Calculations on a two-dimensional (2D) nanosheet of BP with DFT-PBE yield a calculated minimum direct band gap of 0.885 eV.

Calculations on a sheet of CdZnCl4 (+3.6% biaxial strain in its plane) with DFT-PBE yield a calculated minimum direct band gap of 3.792 eV.

With hybrid DFT (HSE06), we obtain for tetragonal HfTiO<sub>4</sub> (space group No. 115) a calculated minimum direct band gap of 3.885 eV.

With WC, we obtain for marcasite FeS2 (space group Pnnm) (+2% biaxial strain in the (001) plane, other dimensions held) a calculated minimum direct band gap of 1.132 eV.

Calculations on tetragonal Mg<sub>2</sub>CdSnO<sub>4</sub> (space group No. 99) with rev-vdW-DF2 yield a calculated minimum direct band gap of 1.037 eV.

With DFT-PBEsol, we obtain for Zr3GeO8 (space group Amm2) a calculated minimum direct band gap of 2.690 eV.

Calculations on tetragonal MnCr<sub>2</sub>O<sub>4</sub> (space group No. 109) ((100) biaxial strain, ε = +3%) with DFT-PBE yield a calculated minimum direct band gap of 1.152 eV. In the lab, unstrained MnCr2O4 (Fd-3m) shows a band gap of 2.5 eV (single crystal, 10 K, optical conductivity onset from reflectivity).

Calculations on PbSi4C5 (space group R3m) (-3.6% biaxial strain in the (0001) plane, other dimensions held) with hybrid DFT (HSE06) yield a calculated minimum direct band gap of 1.251 eV.

With HSE06@PBE, we obtain for monoclinic Ga<sub>2</sub>Te<sub>3</sub> (space group No. 9) a calculated minimum direct band gap of 1.201 eV.

With HSE06@PBE, we obtain for In5AlP4As2 (space group P3m1) a calculated minimum direct band gap of 1.118 eV.

With GFN1-xTB (tight binding), we obtain for tetragonal SnSi<sub>4</sub>Ge<sub>5</sub> (space group No. 119) (under uniaxial strain of -1% in the [001] direction) a calculated minimum direct band gap of 0.224 eV.

With HSEsol, we obtain for orthorhombic Ba<sub>2</sub>SrHf<sub>3</sub>O<sub>9</sub> (space group No. 65) (fixed Ba<sub>2</sub>SrTi<sub>3</sub>O<sub>9</sub> cell) a calculated minimum direct band gap of 5.339 eV.

With GFN1-xTB (tight binding), we obtain for 21R-SiC (space group No. 160) (biaxially strained by +3.6% in the (0001) plane, cell otherwise fixed) a calculated minimum direct band gap of 2.934 eV. In experiments on unstrained SiC (3C, F-43m), the smallest direct gap is 6.0 eV (298 K).

With HSE06@PBE, we obtain for monoclinic Ag<sub>2</sub>ZnC<sub>4</sub>N<sub>4</sub>S<sub>4</sub> (space group No. 15) (under uniaxial strain of +1.5% in the [100] direction) a calculated minimum direct band gap of 4.360 eV.

Calculations on tetragonal ScTaO<sub>4</sub> (space group No. 115) (fixed YTaO<sub>4</sub> cell) with GW (G0W0@PBE) yield a calculated minimum direct band gap of 4.035 eV.

With GFN1-xTB (tight binding), we obtain for orthorhombic Si<sub>2</sub>CN<sub>4</sub> (space group No. 41) ((001) biaxial strain, ε = +2.4%) a calculated minimum direct band gap of 3.843 eV.

With DFT-PBE, we obtain for hexagonal SnO<sub>2</sub> (space group No. 181) a calculated minimum direct band gap of 2.063 eV. Experiment gives SnO2 (P42/mnm) a band gap of 3.5 eV (n-type electrode).

Calculations on wurtzite AlN (space group P63mc) with DFT (r2SCAN) yield a calculated minimum direct band gap of 4.936 eV. In the lab, AlN (P63mc) shows a band gap of 6.02 eV.

Calculations on trigonal ZrS<sub>2</sub> (space group No. 164) (biaxially strained by -1.5% in the (0001) plane, cell otherwise fixed) with B3LYP yield a calculated minimum direct band gap of 2.640 eV.

Calculations on a two-dimensional (2D) nanosheet of InS (in-plane uniaxial ε = +1.5%, ⊥ shortest lattice translation, other dimensions kept constant) with HSE06@PBE yield a calculated minimum direct band gap of 2.755 eV.

Calculations on monoclinic Hf<sub>3</sub>ZrS<sub>5</sub>Se<sub>3</sub> (space group No. 8) ((100) biaxial strain, ε = +1%) with PBE+D3(BJ) yield a calculated minimum direct band gap of 0.641 eV.

With HSE06@PBE, we obtain for tetragonal CSi<sub>9</sub> (space group No. 82) a calculated minimum direct band gap of 1.715 eV.

With hybrid DFT (HSE06), we obtain for orthorhombic Ba<sub>3</sub>ZrTi<sub>2</sub>O<sub>9</sub> (space group No. 38) a calculated minimum direct band gap of 4.519 eV.

With DFT (LDA), we obtain for tetragonal Cs<sub>3</sub>NbO<sub>8</sub> (space group No. 121) a calculated minimum direct band gap of 3.003 eV.